Simulation summary

Q: What does PET-MAD-S 1.6 (machine-learned potential) give for Zn2Mg2S3Te in P3m1 (pressure: 2 GPa)?
A: The atomic volume is 22.6 Å³ per atom.

Q: What does PBEsol give for Nb2Ta3V in R-3m?
A: The polycrystalline longitudinal elastic wave velocity vl is 4.654 km s⁻¹, the aggregate shear-wave velocity VS is 2.089 km s⁻¹ and the Debye temperature (elastic) is 270.2 K.

Q: What does MS2 give for TaPtGa intermetallic in F-43m?
A: The hole eff. mass (directional harmonic avg.) is 0.254 m0.

Q: What does PET-MAD-S 1.6 (machine-learned potential) give for monoclinic Sc2O3?
A: The atomic volume is 11.1 Å³ per atom.
In experiments on Sc2O3 (Ia-3), the volume is 11.96 Å³/atom (diffraction).

Task: estimate the SevenNet-0 (machine-learned potential) result for tungsten aluminum sulfide (WAlS4) in C2/m.
Answer: formation enthalpy -0.67 eV per atom

Task: estimate the vdW-DF3-opt1 result for pyrite-type SiO2 in Pa-3 (at 3 GPa).
Answer: lowest optical phonon frequency at Γ (imaginary shown as negative) 326.7 cm-1

Q: What does PBEsol give for InAl4P3Bi2 in R3m (lattice fixed to that of InAl4P3Sb2)?
A: The N(E) within ~0.2 eV of EF is 0.093 states/eV per atom.

Task: estimate the PBEsol result for lanthanum nickel oxide (LaNiO2) in P4/mmm (biaxial ε∥ = -2.4%, (001) plane) (remark: without LO-TO splitting).
Answer: ω_max(Γ) 638 cm-1

Task: estimate the HSE06 result for chalcopyrite CuGaS2 in I-42d (+1.5% biaxial strain in the (001) plane).
Answer: lowest optical phonon frequency at Γ (imaginary shown as negative) 78.56 cm-1

Q: What does PBEsol give for MgCdPbSiPAs3 in P1?
A: The calculated band gap Eg is 0.27 eV.

Q: What does PBEsol give for Hf2TiMnAl3 intermetallic in P6mm (+1% strain applied along the [11-20] axis)?
A: The lowest optical phonon frequency at Γ (imaginary shown as negative) is 113.6 cm-1.

Task: estimate the HSE06 result for PtIr2Cu3 intermetallic in P-6m2 (biaxial ε∥ = +2.25%, (0001) plane).
Answer: calculated band gap Eg 0.00 eV

Task: estimate the HSE06 result for LaAsO4 in I41/amd.
Answer: calculated direct gap Eg,dir 6.189 eV

Task: estimate the HSE06 result for Al3InP2SbAs in Amm2.
Answer: mass density 3.871 g cm⁻³, average distance from each atom to its closest neighbor 2.468 Å, a 4.081 Å, lattice parameter b 8.240 Å, lattice parameter c 11.59 Å and average distance between As and its 4 nearest neighbours 2.519 Å

Task: estimate the SevenNet-0 (machine-learned potential) result for Mn4MgSe2Te3 in I-4m2.
Answer: atomic volume 29.9 Å³ per atom

Q: What does PBEsol give for Ga2AsSb in P4/nmm (on the lattice of In2AsSb)?
A: The calculated band gap Eg is 0.00 eV.
In experiments on unstrained GaAs0.5Sb0.5 (alloy, F-43m), the band gap is 0.81 eV.

Q: What does PBEsol give for In6SbAs5 in Cm?
A: The formation enthalpy is -0.05 eV per atom.

Task: estimate the r²SCAN result for indium gallium antimonide (InGa3Sb4) in I-42m (remark: doubtful: the gap is so narrow that the bands may be inverted).
Answer: hole eff. mass (directional harmonic avg.) 0.039 m0

Q: What does MACE-MPA-0 (machine-learned potential) give for ruthenium tungsten oxide (RuWO5) in Amm2?
A: The atomic volume is 13.6 Å³ per atom.

Task: estimate the MACE-MPA-0 (machine-learned potential) result for sodium zinc antimonide (NaZnSb) in F-43m.
Answer: lowest optical phonon frequency at Γ (imaginary shown as negative) 114.3 cm-1

Q: What does RPA@r2SCAN give for Ta2NbAu intermetallic in P4/mmm?
A: The formation enthalpy is -0.03 eV per atom.

Q: What does BLYP give for ScZrRhCu intermetallic in F-43m (biaxial ε∥ = +2.25%, (001) plane)?
A: The calculated band gap Eg is 0.00 eV.

Q: What does SevenNet-l3i5 (machine-learned potential) give for YPtInAl4 in P4/mmm?
A: The lowest optical phonon frequency at Γ (imaginary shown as negative) is 48.71 cm-1.

Task: estimate the MACE-MPA-0 (machine-learned potential) result for V2TaSn intermetallic in Cmcm.
Answer: bulk modulus B0 160 GPa